Simulation summary

Compound & Space group & System & Functional & Remark & Volume [Å³/atom] & expt. \\
\hline
tetragonal TlNaCl2 & P4/mmm, #123 & - & DFT-PBE & - & 25.9 & - \\
monoclinic Mg3Bi2S2Cl8 & C2/m, #12 & - & PET-OMAD-S+D3(BJ) (machine-learned potential) & - & 23.0 & - \\
Na2NiCoAs2 & P-4m2 & -1.5% biaxial strain in the (110) plane & PET-OMat-S (machine-learned potential) & - & 17.8 & - \\
hcp platinum & P63/mmc, #194 & - & EAM (force field) & - & 15.2 & Pt (Fm-3m): volume 15.09 Å³/atom (diffraction) \\
hexagonal Lu3NiGa5 & P-62m, #189 & uniaxial strain ∥ [0001]: +0.5% & DFT-PBE & - & 18.6 & - \\
orthorhombic SnSi3O8 & Immm, #71 & - & DFT-PBEsol & - & 8.9 & - \\
L10 FeNi & P4/mmm, #123 & uniaxial strain ∥ [110]: -1% & DFT-PBE & - & 11.4 & unstrained FeNi (P4/mmm): volume 11.49 Å³/atom (diffraction) \\
RuGe & P63/mmc & - & DFT-PBE & - & 18.9 & - \\
monoclinic CdZnV2O7 & C2, #5 & - & DFT-PBEsol & - & 12.9 & - \\
tetragonal LaMnZn2 & P4/mmm, #123 & uniaxial strain ∥ [100]: -2% & DFT-PBEsol & - & 18.3 & - \\
tetragonal Pt2Ru3 & I4/mmm, #139 & +0.8% isotropic strain within the (001) plane & SevenNet-l3i5 (machine-learned potential) & - & 14.8 & - \\
MnPtGa & P63/mmc & -0.5% uniaxial strain along [1-100] & DFT-PBEsol & - & 14.2 & unstrained MnPtGa (P63/mmc): volume 15.08 Å³/atom (diffraction) \\
monoclinic Sn2Zn3SeTe4 & Cm, #8 & - & DFT-PBEsol & - & 28.9 & - \\
LaFeSe3 & Pm-3m & - & DFT-PBE & - & 22.7 & - \\
PdIn3 & Pm-3m & - & DFT-PBEsol & - & 20.5 & - \\
orthorhombic W2TiVO8 & Immm, #71 & +2.4% isotropic strain within the (001) plane & PET-OMat-S (machine-learned potential) & not the ground state; doubtful: it relaxed to a cell whose proportions differ from the given one's by over 8% & 11.9 & - \\
YCd4PO4 & P4/mmm & - & DFT (r2SCAN) & - & 16.4 & - \\
CoAl & Cm & -2% biaxial strain in the (010) plane & DFT-PBEsol & - & 11.5 & - \\
rhombohedral CdZn3S3Se & R3m, #160 & uniaxial strain ∥ [0001]: -1% & Stillinger-Weber (force field) & - & 21.8 & - \\
RuCo3 & R-3m & -1% biaxial strain in the (0001) plane & SevenNet-l3i5 (machine-learned potential) & - & 11.7 & - \\
monoclinic CdZn2O3 & Cm, #8 & - & MACE-MPA-0 (machine-learned potential) & - & 13.8 & - \\
Au3CuSn4 & C2/m & -2% biaxial strain in the (001) plane & DFT (LDA) & - & 20.6 & - \\
cubic Si7C & P-43m, #215 & +1.6% isotropic strain within the (111) plane & DFT-PBEsol & - & 17.6 & - \\
rhombohedral SnSi6C7 & R3m, #160 & uniaxial strain ∥ [1-100]: +3% & DFT-PBEsol & - & 11.3 & - \\